First-principles data

SnSi₂Ge₃ in I-4m2 by MACE-MPA-0 (machine-learned potential) -> arithmetic mean of the Voigt and Reuss shear moduli 28.15 GPa, polycrystalline Young's modulus (Hill) 73.61 GPa, C11 106.8 GPa, C12 35.67 GPa, C13 50.68 GPa, C33 86.38 GPa
GeSSe in P3m1, cell parameters taken from SnSSe by PBE+D3(BJ) -> arithmetic mean of the Voigt and Reuss shear moduli 8.13 GPa, polycrystalline Young's modulus (Hill) 19.64 GPa, C11 61.68 GPa, C12 21.03 GPa, C13 5.54 GPa, C33 1.78 GPa
ZrSiO in P4/nmm by MACE-MPA-0 (machine-learned potential) -> arithmetic mean of the Voigt and Reuss shear moduli 111.3 GPa, polycrystalline Young's modulus (Hill) 284.2 GPa, C11 333.6 GPa, C12 178.5 GPa, C13 113.8 GPa, C33 429.4 GPa
ordered Cd₀.₈₇₅Mg₀.₁₂₅Se in P3m1 by PET-OMat-S (machine-learned potential) -> arithmetic mean of the Voigt and Reuss shear moduli 15.79 GPa, polycrystalline Young's modulus (Hill) 42.45 GPa, C11 67.75 GPa, C12 37.53 GPa, C13 30.82 GPa, C33 73.73 GPa
Sn₃CdMgSe₅ in Cm by PET-MAD-S 1.6 (machine-learned potential) -> arithmetic mean of the Voigt and Reuss shear moduli 9.82 GPa, polycrystalline Young's modulus (Hill) 27.35 GPa, Poisson's ratio from the Hill-averaged bulk and shear moduli 0.393, speed of sound (longitudinal, polycrystalline) 3.099 km s⁻¹, v_t (polycrystal) 1.301 km s⁻¹, Debye temperature from elastic constants 149.0 K
Pb2MnS3 in C2/m by MACE-MPA-0 (machine-learned potential) -> arithmetic mean of the Voigt and Reuss shear moduli 18.28 GPa, polycrystalline Young's modulus (Hill) 49.70 GPa, Poisson's ratio from the Hill-averaged bulk and shear moduli 0.359, speed of sound (longitudinal, polycrystalline) 3.540 km s⁻¹, v_t (polycrystal) 1.659 km s⁻¹, Debye temperature from elastic constants 193.9 K
CoCu in P6₃/mmc by PET-OMat-S (machine-learned potential) -> arithmetic mean of the Voigt and Reuss shear moduli 67.98 GPa, polycrystalline Young's modulus (Hill) 180.0 GPa, C11 288.4 GPa, C12 155.7 GPa, C13 90.09 GPa, C33 290.5 GPa
WZ indium arsenide by PBEsol (remark: doubtful) -> arithmetic mean of the Voigt and Reuss shear moduli 24.44 GPa, polycrystalline Young's modulus (Hill) 64.11 GPa, C11 91.08 GPa, C12 46.30 GPa, C13 31.40 GPa, C33 110.8 GPa [measured: InAs (F-43m): shear modulus = 29.5 GPa (isotropic average of measured elastic constants), Young's modulus = 74 GPa]
Ag₃As (silver arsenide) in P6₃/mmc by PET-OMAD-S (machine-learned potential) -> arithmetic mean of the Voigt and Reuss shear moduli 12.43 GPa, polycrystalline Young's modulus (Hill) 35.65 GPa, C11 110.3 GPa, C12 97.93 GPa, C13 59.29 GPa, C33 158.7 GPa
Ba₂TiMnO₆ in P4/mmm by PET-OMat-S (machine-learned potential) (remark: not the ground state) -> arithmetic mean of the Voigt and Reuss shear moduli 93.87 GPa, polycrystalline Young's modulus (Hill) 229.0 GPa, C11 227.4 GPa, C12 87.15 GPa, C13 85.69 GPa, C33 256.9 GPa
HfPtS₄ in P2/m by SevenNet-l3i5+D3(BJ) (machine-learned potential) -> arithmetic mean of the Voigt and Reuss shear moduli 26.22 GPa, polycrystalline Young's modulus (Hill) 67.86 GPa, Poisson's ratio from the Hill-averaged bulk and shear moduli 0.294
BaTiO₃ (barium titanate) in Pm-3m, cell parameters taken from SrTiO₃ by r2SCAN -> arithmetic mean of the Voigt and Reuss shear moduli 147.2 GPa, polycrystalline Young's modulus (Hill) 367.8 GPa, C11 428.4 GPa, C12 152.9 GPa, C44 153.8 GPa [measured: unstrained BaTiO3 (P4mm): shear modulus = 37 GPa (298 K); unstrained BaTiO3 (cubic, Pm-3m): Young's modulus = 120 GPa (ceramic, above Tc), C11 = 214 GPa, C12 = 140 GPa, C44 = 108 GPa (single crystal, paraelectric phase)]
Al₅BP₆ in Cm by GFN1-xTB (tight binding) -> arithmetic mean of the Voigt and Reuss shear moduli 40.92 GPa, polycrystalline Young's modulus (Hill) 104.1 GPa
In₃N₂Sb in Imm2 by MACE-MPA-0 (machine-learned potential) -> arithmetic mean of the Voigt and Reuss shear moduli 23.29 GPa, polycrystalline Young's modulus (Hill) 63.64 GPa, Poisson's ratio from the Hill-averaged bulk and shear moduli 0.366, speed of sound (longitudinal, polycrystalline) 4.074 km s⁻¹, v_t (polycrystal) 1.873 km s⁻¹, Debye temperature from elastic constants 229.2 K
GaAlPSb in Pmm2 by PET-OMat-S (machine-learned potential) -> arithmetic mean of the Voigt and Reuss shear moduli 35.42 GPa, polycrystalline Young's modulus (Hill) 88.53 GPa, Poisson's ratio from the Hill-averaged bulk and shear moduli 0.250, Vickers hardness predicted by an empirical model 5.348 GPa, speed of sound (longitudinal, polycrystalline) 5.085 km s⁻¹, v_t (polycrystal) 2.937 km s⁻¹
ordered K₂Te₀.₇₅Se₀.₂₅ in Pm-3m by PBE -> arithmetic mean of the Voigt and Reuss shear moduli 7.12 GPa, polycrystalline Young's modulus (Hill) 18.20 GPa, C11 24.05 GPa, C12 8.44 GPa, C44 6.70 GPa
HfGeSi in F222 by PET-OMat-S (machine-learned potential) -> arithmetic mean of the Voigt and Reuss shear moduli 84.13 GPa, polycrystalline Young's modulus (Hill) 205.7 GPa, Poisson's ratio from the Hill-averaged bulk and shear moduli 0.223, speed of sound (longitudinal, polycrystalline) 5.106 km s⁻¹, v_t (polycrystal) 3.050 km s⁻¹, Debye temperature from elastic constants 390.2 K
Ag₅AuSn₂ in Pmm2 by PET-OMat-S (machine-learned potential) -> arithmetic mean of the Voigt and Reuss shear moduli 14.37 GPa, polycrystalline Young's modulus (Hill) 40.62 GPa, Poisson's ratio from the Hill-averaged bulk and shear moduli 0.413, speed of sound (longitudinal, polycrystalline) 3.060 km s⁻¹, v_t (polycrystal) 1.175 km s⁻¹, Debye temperature from elastic constants 147.6 K
ordered Ge₀.₅Si₀.₅C in P3m1 by MACE-MPA-0 (machine-learned potential) -> arithmetic mean of the Voigt and Reuss shear moduli 127.2 GPa, polycrystalline Young's modulus (Hill) 310.0 GPa, C11 370.2 GPa, C12 109.1 GPa, C13 60.42 GPa, C33 451.7 GPa
lonsdaleite silicon by SCC-DFTB (tight binding) -> arithmetic mean of the Voigt and Reuss shear moduli 61.86 GPa, polycrystalline Young's modulus (Hill) 153.3 GPa, energy relative to the Cmcm phase -119.1 meV per atom, Poisson's ratio from the Hill-averaged bulk and shear moduli 0.239, Vickers hardness predicted by an empirical model 9.341 GPa [measured: Si (Fd-3m): shear modulus = 64.1 GPa, Young's modulus = 179 GPa (single crystal, 298 K, whisker); Si (cubic, Fd-3m): Poisson's ratio = 0.28, Knoop hardness = 11.28 GPa (298 K)]
Cs₃NbAl₂Si₃ in P-62m by PET-OMat-S (machine-learned potential) -> arithmetic mean of the Voigt and Reuss shear moduli 14.32 GPa, polycrystalline Young's modulus (Hill) 37.00 GPa, C11 74.50 GPa, C12 42.11 GPa, C13 6.58 GPa, C33 37.90 GPa
zincblende cadmium telluride in F-43m by PBE -> arithmetic mean of the Voigt and Reuss shear moduli 13.40 GPa, polycrystalline Young's modulus (Hill) 35.67 GPa, energy relative to wurtzite -4.25 meV per atom, Poisson's ratio from the Hill-averaged bulk and shear moduli 0.331, speed of sound (longitudinal, polycrystalline) 3.105 km s⁻¹ [measured: shear modulus = 14.2 GPa, Young's modulus = 37 GPa (zincblende), Poisson's ratio = 0.41 (zincblende), longitudinal speed of sound = 3.08 km/s]
TiO₂ (titanium dioxide) in P3₂21 by rigid-ion Morse (force field) -> arithmetic mean of the Voigt and Reuss shear moduli 17.83 GPa, polycrystalline Young's modulus (Hill) 49.98 GPa, C11 114.3 GPa, C12 59.22 GPa, C13 74.90 GPa, C33 114.3 GPa [measured: TiO2 (phase not stated): Young's modulus = 280 GPa (typical, dense ceramic); TiO2 (rutile, P42/mnm): shear modulus = 113.1 GPa]
BaPbSn₂O₆ in P4/mmm by SevenNet-0 (machine-learned potential) -> arithmetic mean of the Voigt and Reuss shear moduli 78.02 GPa, polycrystalline Young's modulus (Hill) 198.1 GPa, C11 257.1 GPa, C12 88.59 GPa, C13 84.27 GPa, C33 259.1 GPa